DFT results

formula	symmetry	system	theory	remark	result	experiment
TaNb7	#139	-	PET-MAD-S 1.6 (machine-learned potential)	-	bulk modulus B 108 GPa	-
Hg4Sn4PNAs6	#1	-	SevenNet-0+D3(BJ) (machine-learned potential)	-	wavenumber of the lowest-lying optical phonon at the Brillouin zone centre (negative if imaginary) 17.12 1/cm	-
cobalt tetraborate	#63	spins ferromagnetic	MS-B86bl	-	net magnetization 0.25 μB/atom	-
HfZr2NiSi4	#6	-2.25% biaxial strain in the (010) plane	MS2	-	density of states N(E) averaged over approximately E_F ± 0.2 eV 0.466 states/eV per atom	-
LiTaI6	#12	-	rev-vdW-DF2	-	volume per atom 35.8 Å³/atom	-
Sn3SiO8	I-42m	-	r²SCAN	doubtful	directionally averaged hole effective mass (harmonic mean) 1.535 m_e	-
cubic germanium monotelluride	#225	at 2 GPa	r²SCAN+rVV10	-	calculated band gap E_g 0.00 eV	GeTe (R3m) at ambient pressure: optical gap = 0.8 eV (crystalline, approximate absorption edge, probably Burstein-shifted above the true gap)
Ni3Sn2In	#63	-	vdW-DF2	-	density of states N(E) averaged over approximately E_F ± 0.4 eV 0.509 states/eV per atom	-
cadmium(II) telluride	#194	at 4 GPa	vdW-DF2	-	volume per atom 34.5 Å³/atom	CdTe (F-43m) at ambient pressure: volume = 34.01 Å³/atom (diffraction)
Zr3SSe3Te2	P3m1	-	vdW-DF-cx	-	density of states N(E) averaged over approximately E_F ± 0.2 eV 0.254 states/eV per atom	-
ZrSn3Te8	#8	-	rev-vdW-DF2	-	calculated band gap E_g 0.00 eV	-
Ba3MgTa2Se9	P-3m1	-	MACE-MPA-0 (machine-learned potential)	-	enthalpy of formation -1.25 eV atom⁻¹	-
MgScNO	#57	at 4.5 GPa	HSE06	doubtful	directionally averaged hole effective mass (harmonic mean) 0.493 m_e	-
GeSc2S4	#66	-	LDA	-	CBM effective mass 0.49 m_e	-
TiSiP	#129	+1.5% uniaxial strain along [110]	PBEsol	-	density of states N(E) averaged over approximately E_F ± 0.2 eV 0.362 states/eV per atom; strain energy 3.237 meV per atom; uniaxial stress (+ tensile, − compressive) 4.845 GPa	-
InMnGaCl6	P312	spins alternating (0001) planes	HSE06	doubtful: it includes the strain energy of another functional's geometry	energy relative to the FM-initialized state -0.40 meV per Mn atom	-
zinc aluminate	#63	-	SevenNet-l3i5+D3(BJ) (machine-learned potential)	-	volume per atom 8.7 Å³/atom	ZnAl2O4 (Fd-3m): volume = 9.44 Å³/atom (diffraction)
InAl3P4	#38	+1% biaxial strain in the (100) plane	evGW0@PBEsol	-	calculated minimum direct energy gap 2.076 eV	-
CoPtPd2Si5	P3m1	+3% uniaxial strain along [0001]	HSE06	doubtful	strain energy 3.723 meV per atom	-
Au6CuAl2	#12	+3.6% biaxial strain in the (001) plane	PBEsol	-	density of states N(E) averaged over approximately E_F ± 0.2 eV 0.297 states/eV per atom; strain energy 14.12 meV per atom; average in-plane stress (tensile positive) 4.206 GPa	-
Ti6CuTeSe	#174	-	LDA	-	density of states N(E) averaged over approximately E_F ± 0.2 eV 0.739 states/eV per atom	-
massicot (lead monoxide)	-	+2.4% biaxial strain in the (100) plane	r²SCAN+rVV10	-	CBM effective mass 0.35 m_e	-
Ta2CrMn3	#166	spins 120° order	LDA	doubtful	volume per atom 12.6 Å³/atom	-
CrTi2HfN4	#65	-1% uniaxial strain along [010]	PBEsol	-	density of states N(E) averaged over approximately E_F ± 0.2 eV 0.382 states/eV per atom; spin polarisation near the Fermi level -21.42 %; highest spin magnetic moment among all atomic sites 1.417 μ_B; strain energy 1.832 meV per atom; uniaxial stress (+ tensile, − compressive) -6.139 GPa	-
Be2SSe	I-42d	-2% biaxial strain in the (100) plane	DD-RSH-CAM	-	calculated band gap E_g 3.89 eV	-
HgP2	#160	-	rev-vdW-DF2	-	enthalpy of formation 0.02 eV atom⁻¹	-
VMnCoPt	#47	-	r²SCAN	doubtful	volume per atom 13.4 Å³/atom	-
TiNiGe4	F222	-	r²SCAN	-	enthalpy of formation 0.00 eV atom⁻¹	-
1T-VS2	P-3m1	-1% biaxial strain in the (10-10) plane	rev-vdW-DF2	-	volume per atom 16.4 Å³/atom	-
PbSnMgTe3	Imm2	+2% biaxial strain in the (100) plane	PBEsol	-	volume per atom 31.1 Å³/atom	-
LaLuRu2O6	#146	-	HSE03	-	net magnetization 0.20 μB/atom	-
LiNa2VSe4	#121	-	PET-OMat-S+D3(BJ) (machine-learned potential)	without LO-TO splitting	ω_max(Γ) 367 1/cm	-